Task: estimate the PBEsol result for Ag2ScPd2 in C2/m.
Answer: lowest optical phonon at the zone centre (negative if imaginary) 108.7 cm⁻¹, electron-phonon coupling constant λ 0.217 and electrons' mean free path at 300 K 11.25 nm

Q: What does r²SCAN give for SbVO4 in I41/amd?
A: The hole mass (harmonic mean over directions) is 0.466 m_e.

Q: What does HSE06 give for Mg₂SbN in R-3m?
A: The density of states within about 0.2 eV of the Fermi level is 0.091 states/eV per atom.

Q: What does MACE-MPA-0 (machine-learned potential) give for TaCoAl in Imma?
A: The volume is 14.0 Å³ per atom.

Task: estimate the LDA result for Ca₃Sr₃As₄P₂ in P-62m (remark: doubtful).
Answer: density of states within about 0.4 eV of the Fermi level 0.105 states/eV per atom

Task: estimate the PBEsol result for TiPtSi in F-43m (P = 6 GPa).
Answer: lowest optical phonon at the zone centre (negative if imaginary) 274.3 cm⁻¹, mean lattice thermal conductivity at 300 K 39.81 W/(m K) and mean lattice thermal conductivity at 300 K with a single isotope of each element 41.83 W/(m K)

Q: What does PBEsol give for IrSbP in P2₁/c (+3% equibiaxial strain in (001)) (remark: without LO-TO splitting)?
A: The highest zone-center phonon frequency is 437 cm⁻¹.

Q: What does SCAN give for KIrS2 in R3m?
A: The volume is 19.9 Å³ per atom.

Task: estimate the PBEsol result for ordered Mg₀.₅Hg₀.₂₅Zn₀.₂₅Te₀.₇₅S₀.₂₅ in Cm.
Answer: bulk modulus 44 GPa

Task: estimate the PBEsol result for ordered ZnSe₀.₅Te₀.₅ in R3m.
Answer: volume 25.1 Å³ per atom

Task: estimate the HSE06 result for ordered Mg₀.₇₅Zn₀.₂₅Se in Cm.
Answer: density 3.686 g/cm³, mean distance to the nearest neighbour 2.523 Å, lattice constant a 15.36 Å, lattice constant b 4.172 Å, lattice constant c 7.237 Å and β of the conventional cell 118.1 °

Task: estimate the r²SCAN result for PbSnSSe in C2/m (remark: without LO-TO splitting).
Answer: highest zone-center phonon frequency 198 cm⁻¹

Q: What does rev-vdW-DF2 give for Mg₂C₃ in C2/m?
A: The formation energy is 0.11 eV per atom.
Measurements on Mg2C3 (hexagonal) find a formation enthalpy of 79.5 kJ/mol (298.15 K).

Q: What does r2SCANh give for rutile SnO2 in P42/mnm?
A: The calculated smallest direct gap is 2.628 eV.
Experimentally, it has a band gap of 3.6 eV (300 K, optical).

Task: estimate the HSE06+D3(BJ) result for WSSe in R3m (+1% biaxial strain in the (0001) plane).
Answer: calculated smallest direct gap 2.245 eV, energy relative to the unstrained cell 3.217 meV/atom and mean in-plane stress, positive in tension 3.004 GPa
When WSSe (alloy, P63/mmc) is measured, the optical gap is 1.77 eV (1 layer, micro-photoluminescence peak).

Task: estimate the PBEsol result for HfTi₂O in Cmmm.
Answer: density of states within about 0.2 eV of the Fermi level 0.513 states/eV per atom, mean Fermi velocity 3.305 10⁵ m/s, shear modulus (Hill average) 100.2 GPa, Young's modulus (Hill average) 249.2 GPa, Drude plasma energy (mean over directions) 3.625 eV and resistivity times mean free path, ρλ (mean over directions) 15.71 10⁻¹⁶ Ω m²

Task: estimate the SG4 result for LaCo2B2 in I4/mmm (at 3 GPa).
Answer: resistivity times mean free path, ρλ (along c) 10.01 10⁻¹⁶ Ω m²

Task: estimate the MS-B86bl result for CuInBi in P6₃mc.
Answer: volume 23.7 Å³ per atom

Q: What does HSE12s give for LaScNi₂Ga₂ in C2/m?
A: The calculated band gap is 0.00 eV.

Q: What does r²SCAN give for TiAg₅ in P4/mmm (same cell size and shape as ZrAg₅)?
A: The resistivity times mean free path, ρλ (mean over directions) is 13.29 10⁻¹⁶ Ω m², the resistivity times mean free path, ρλ (in the basal plane) is 12.41 10⁻¹⁶ Ω m² and the resistivity times mean free path, ρλ (along c) is 15.46 10⁻¹⁶ Ω m².

Q: What does HSE06 give for PdSiS3 in C2/m (-1.5% uniaxial strain along [010])?
A: The calculated smallest direct gap is 2.566 eV.

Task: estimate the HSE06 result for AuAgSn in Imm2 (remark: doubtful: it relaxed to a cell whose proportions differ from the given one's by over 8%).
Answer: calculated band gap 0.00 eV

Task: estimate the HSE06 result for SrCuZn₂Ga in Imm2.
Answer: density of states within about 0.2 eV of the Fermi level 0.429 states/eV per atom, shear modulus (Hill average) 24.24 GPa, Young's modulus (Hill average) 63.15 GPa, Poisson's ratio (Hill average) 0.302, longitudinal speed of sound in a polycrystal 3.849 km/s and transverse speed of sound in a polycrystal 2.049 km/s

Q: What does r2SCAN+SOC give for YPb2SbO6 in C2/m?
A: The volume is 14.3 Å³ per atom.
When YPb2SbO6 (C2/c) is measured, the volume is 14.33 Å³/atom (300 K, diffraction).

Task: estimate the r²SCAN result for ordered Ta₀.₅Nb₀.₅W₀.₅Mo₀.₅ in I4/mmm ((001)-plane biaxial strain: -1.5%, cell clamped out of plane).
Answer: mean distance to the nearest neighbour 2.757 Å, shortest distance from W to its first shell of neighbours 2.763 Å and longest distance from W to its first shell of neighbours 2.772 Å

Q: What does MACE-MPA-0 (machine-learned potential) give for Ti₂FeIr₂NiAl₂ in P-4m2?
A: The elastic constant C44 is 110.0 GPa, the Poisson's ratio (Hill average) is 0.343, the longitudinal speed of sound in a polycrystal is 5.462 km/s, the transverse speed of sound in a polycrystal is 2.669 km/s and the elastic Debye temperature is 373.7 K.

Q: What does PBEsol give for Pt₄Si in I4/m?
A: The volume is 14.9 Å³ per atom.

Q: What does MACE-MPA-0 (machine-learned potential) give for ZrNbAl₆ in Cmmm?
A: The shear modulus (Hill average) is 104.1 GPa, the Young's modulus (Hill average) is 247.2 GPa, the Poisson's ratio (Hill average) is 0.188, the longitudinal speed of sound in a polycrystal is 7.821 km/s, the transverse speed of sound in a polycrystal is 4.850 km/s and the elastic Debye temperature is 628.7 K.

Q: What does vdW-DF2 give for FeAu2Rh in I-4m2 (at 4 GPa)?
A: The density of states within about 0.2 eV of the Fermi level is 0.638 states/eV per atom, the mean Fermi velocity is 3.788 10⁵ m/s, the spin polarisation near the Fermi level is -46.85 % and the largest spin moment on one atom is 3.216 μB.

Q: What does r²SCAN give for ordered Si₀.₅Ge₀.₂₅Sn₀.₂₅ in P3m1 (P = 1 GPa)?
A: The change in volume is -1.348 %.

Task: estimate the r²SCAN result for akimotoite (MgSiO3) in R-3 (-0.75% uniaxial strain along [1-100]).
Answer: volume 8.7 Å³ per atom
Experiment gives unstrained MgSiO3 (R-3) a volume of 8.75 Å³/atom (diffraction).

Task: estimate the r²SCAN result for Ru4Al3Ge in P4/mmm.
Answer: formation energy -0.61 eV per atom